According to r2SCAN meta-GGA, BaGe5 (Imma) has a density of 5.82 g/cc, a signed distance to the hull of all other phases (positive above) of 123 meV per atom, a cohesive energy of 3.76 eV per atom and an electronic DOS g(E_F) of 0.21 per eV per atom.
At the r2SCAN+rVV10 level, BaTiSe3 (barium titanium selenide) (P63/mmc) shows a formation enthalpy of -1.77 eV per atom.
When HoTiSi (P4/nmm) is measured, the ordered moment is 9.4 μB (for Ho, 2 K, neutron powder diffraction). According to DFT (PBE), HoTiSi (P4/nmm) (remark: 4f moments left out) has a site magnetic moment (max.) of 0.21 μ_B, a μ_0M of 0.03 T, an abs(P(E_F)) of 20 % and a FM stabilisation energy against the most favourable competing order of 1 meV per magnetic atom.
According to r2SCAN meta-GGA, V6IrPt (Pm-3) has a density of 10.61 g/cc, a signed distance to the hull of all other phases (positive above) of 4 meV per atom, a cohesive energy of 5.63 eV per atom and an electronic DOS g(E_F) of 0.99 per eV per atom.
At the r2SCAN meta-GGA level, LuBiF6 (Pmn21) shows an average volume per atom of 12.9 A^3/atom.
At the r2SCAN meta-GGA level, ThGeO4 (thorium germanate) (P4/nbm) shows a high-frequency dielectric constant ε_∞ (r2SCAN) of 4.17.
According to r2SCAN+U, Mn3F8 (C2) has a site magnetic moment (max.) of 4.17 μ_B, a μ_0M of 0.95 T and a FM stabilisation energy against the most favourable competing order of 10.7 meV per magnetic atom.
Experiment gives MoN (P63mc) a volume of 10.01 Å³/atom (diffraction). At the r2SCAN meta-GGA level, MoN (molybdenum mononitride) (P63/mmc) shows an average volume per atom of 10.0 A^3/atom.
According to r2SCAN+rVV10, IrSbTe (P213) has a magnetization M of 0.00 Bohr magnetons per atom.
At the r2SCAN meta-GGA level, MgMn5As4 (P-4m2) (remark: the magnetic order is undecided) shows a magnetization M of 0.00 Bohr magnetons per atom.
According to r2SCAN+U, Rb4Co3O8 (P-4) has a calculated band gap of 0.96 eV.
According to r2SCAN+rVV10, Bi3O2S2Cl (I4mm) has a formation enthalpy of -1.06 eV per atom.